At the DFT (LDA) level, TiAlN2 (No. 123) shows an elastic Debye temperature of 1034 K.

According to DFT (PBEsol), Cd2ZnS3 (No. 44) has an elastic Debye temperature of 254.6 K.

According to DFT (PBEsol), Sc2AlN3 (Immm) has an elastic Debye temperature of 924.7 K.

According to DFT (PBEsol), TiAgIr2 (No. 123) has an elastic Debye temperature of 378.9 K.

At the DFT (PBEsol) level, ordered Sc0.5In0.5N (No. 156) shows an elastic Debye temperature of 381.6 K.

According to DFT (PBE), BaAlGa (No. 187) has an elastic Debye temperature of 252.9 K.

According to DFT (PBEsol), WMoCSi (No. 156) has an elastic Debye temperature of 569.2 K.

According to DFT (PBEsol), Sr4Se3O (No. 221) has an elastic Debye temperature of 292.1 K.

According to DFT (PBE), YCu (No. 221) has an elastic Debye temperature of 290.6 K. As measured, YCu (Pnma) has a Debye temperature of 260 K (calorimetric, calorimetry 2-80 K).

At the DFT (PBEsol) level, Pb4Te3S (Pm-3m) shows an elastic Debye temperature of 192.8 K.

According to DFT (r2SCAN), CoAgAl2 (No. 225) has an elastic Debye temperature of 376.4 K.

At the DFT (PBEsol) level, Sr2Ge (Pnma) shows an elastic Debye temperature of 209.8 K.

At the DFT (PBEsol) level, SrCd2P2 (No. 12) shows an elastic Debye temperature of 306.6 K.

At the DFT (r2SCAN) level, Ta2NbCN2 (No. 38) shows an elastic Debye temperature of 566.2 K.

At the DFT (PBEsol) level, Ge2SiC (No. 115) shows an elastic Debye temperature of 516.6 K.

At the BLYP level, Ag shows an elastic Debye temperature of 170.9 K. When Ag (Fm-3m) is measured, the Debye temperature is 225 K (fcc, bulk value).